Computed values

[MN12-SX] monoclinic As2SSe2 [C2/m, No. 12], at 1 GPa: reflectance at 589 nm = 45.70 %, refractive index at 589 nm = 4.911, extinction coefficient at 589 nm = 1.112, refractive index at 193 nm = 1.220, extinction coefficient at 193 nm = 2.237; vs experimental value: As2SSe2 (amorphous) at ambient pressure: refractive index = 2.7 (at 1550 nm)
[DFT-r2SCAN] cubic AlCo3Mo4Nb8 [Pm-3m, No. 221]: reflectance at 589 nm = 60.38 %, refractive index at 589 nm = 4.590, extinction coefficient at 589 nm = 3.885, refractive index at 193 nm = 1.049, extinction coefficient at 193 nm = 2.907
[DFT-PBEsol] hexagonal AuBiCa [P63mc, No. 186], -1.5% biaxial strain in the (0001) plane: reflectance at 589 nm = 54.15 %, refractive index at 589 nm = 4.548, extinction coefficient at 589 nm = 2.982, refractive index at 193 nm = 1.218, extinction coefficient at 193 nm = 2.096
[DFT-PBEsol] SnCdSSe [P2/m]: reflectance at 589 nm = 41.55 %, refractive index at 589 nm = 3.674, refractive index at 193 nm = 0.996, extinction coefficient at 193 nm = 1.871
[DFT-r2SCAN] orthorhombic AlBiS [Pnma, No. 62] (remark: doubtful: the result may have an error that comes from the set-up or the analysis): reflectance at 589 nm = 28.37 %
[HSE06+BSE] KNbO3 [Pm-3m], -1% uniaxial strain along [001]: reflectance at 589 nm = 20.18 %, refractive index at 589 nm = 2.631; vs experimental value: unstrained KNbO3 (Amm2): refractive index = 2.3
[HLE17] hexagonal AgAl3 [P63/mmc, No. 194]: reflectance at 589 nm = 89.92 %, refractive index at 589 nm = 1.036, extinction coefficient at 589 nm = 6.083, refractive index at 193 nm = 0.213, extinction coefficient at 193 nm = 1.681
[TPSS] cubic Mo3V [Fm-3m, No. 225]: reflectance at 589 nm = 61.01 %, refractive index at 589 nm = 3.936, extinction coefficient at 589 nm = 4.002, refractive index at 193 nm = 0.676, extinction coefficient at 193 nm = 3.018
[rSCAN] orthorhombic Au6InSn [Cmmm, No. 65], +1.5% shear strain between [100] and [010]: reflectance at 589 nm = 74.13 %, refractive index at 589 nm = 1.702, extinction coefficient at 589 nm = 4.361, refractive index at 193 nm = 1.182, extinction coefficient at 193 nm = 1.760
[DFT-r2SCAN] ZnGaNO [Pca21] (remark: doubtful): reflectance at 589 nm = 17.18 %, extinction coefficient at 589 nm = 0.296
[DFT-PBEsol] tetragonal N2TaTi2V [P4mm, No. 99]: reflectance at 589 nm = 53.74 %, refractive index at 589 nm = 2.874, refractive index at 193 nm = 1.569
[LAK] cubic PdPt3Sn8 [Pm-3m, No. 221]: reflectance at 589 nm = 59.45 %, extinction coefficient at 589 nm = 3.801, extinction coefficient at 193 nm = 2.465
[DFT-r2SCAN] orthorhombic LaSSb [Pmmn, No. 59], on the lattice of LaAsS: reflectance at 589 nm = 35.10 %, refractive index at 193 nm = 1.963, extinction coefficient at 193 nm = 2.174
[DFT-PBEsol] cubic CoNi7 [Fm-3m, No. 225], -1.5% biaxial strain in the (001) plane: reflectance at 589 nm = 68.79 %, refractive index at 589 nm = 2.435, extinction coefficient at 589 nm = 4.405, refractive index at 193 nm = 1.086, extinction coefficient at 193 nm = 2.205
[DFT-r2SCAN] tetragonal CaO6Sn2Sr [P4/mmm, No. 123]: reflectance at 589 nm = 10.64 %, refractive index at 589 nm = 1.968, extinction coefficient at 589 nm = 0.000, refractive index at 193 nm = 2.562, extinction coefficient at 193 nm = 0.466
[rev-vdW-DF2] trigonal Nb3Se8Ti [P-3m1, No. 164], on the lattice of TiNb3S8: reflectance at 589 nm = 33.68 %, refractive index at 589 nm = 2.598, extinction coefficient at 589 nm = 1.650, refractive index at 193 nm = 1.625, extinction coefficient at 193 nm = 2.053
[TM] orthorhombic AsB3InSb3 [Amm2, No. 38]: reflectance at 589 nm = 39.07 %, refractive index at 589 nm = 4.276, refractive index at 193 nm = 1.157, extinction coefficient at 193 nm = 2.740
[LAK] monoclinic O4Sr [C2/c, No. 15], +3.6% shear strain between [100] and [010]: reflectance at 589 nm = 88.69 %, refractive index at 589 nm = 0.038, extinction coefficient at 589 nm = 0.524, refractive index at 193 nm = 1.582, extinction coefficient at 193 nm = 0.274
[DFT-PBEsol] orthorhombic B4Mo3Pt [Pmmm, No. 47], +1.5% uniaxial strain along [100], other dimensions held: reflectance at 589 nm = 58.56 %, refractive index at 589 nm = 3.123, extinction coefficient at 589 nm = 3.626, refractive index at 193 nm = 1.947, extinction coefficient at 193 nm = 2.150
[r2SCAN+D3(BJ)] trigonal PtSe6SnTi [P3m1, No. 156], +2% uniaxial strain along [1-100]: reflectance at 589 nm = 44.54 %, refractive index at 589 nm = 3.832, extinction coefficient at 589 nm = 2.071, refractive index at 193 nm = 2.250, extinction coefficient at 193 nm = 2.000
[DFT-r2SCAN] tetragonal AlAu2InY [P4/nmm, No. 129]: reflectance at 589 nm = 51.96 %, refractive index at 589 nm = 2.453, extinction coefficient at 589 nm = 2.916, refractive index at 193 nm = 1.050, extinction coefficient at 193 nm = 1.905
[SG4] tetragonal Ga3Hf4Nb [I4/mmm, No. 139]: reflectance at 589 nm = 60.70 %, refractive index at 589 nm = 4.343, extinction coefficient at 589 nm = 3.957, refractive index at 193 nm = 1.373, extinction coefficient at 193 nm = 2.214
[WC] hexagonal Ge2HfNb [P-6m2, No. 187], at 5 GPa: reflectance at 589 nm = 44.16 %, refractive index at 589 nm = 3.413, extinction coefficient at 589 nm = 2.230, refractive index at 193 nm = 1.907, extinction coefficient at 193 nm = 1.927
[DFT-PBEsol] chalcopyrite CdSnAs2 [I-42d], +1.5% biaxial strain in the (110) plane: reflectance at 589 nm = 37.71 %, refractive index at 589 nm = 3.288, extinction coefficient at 589 nm = 1.651, refractive index at 193 nm = 1.007, extinction coefficient at 193 nm = 2.262; vs experimental value: unstrained CdSnAs2 (I-42d): refractive index = 3.7 (experimental value quoted from a compilation)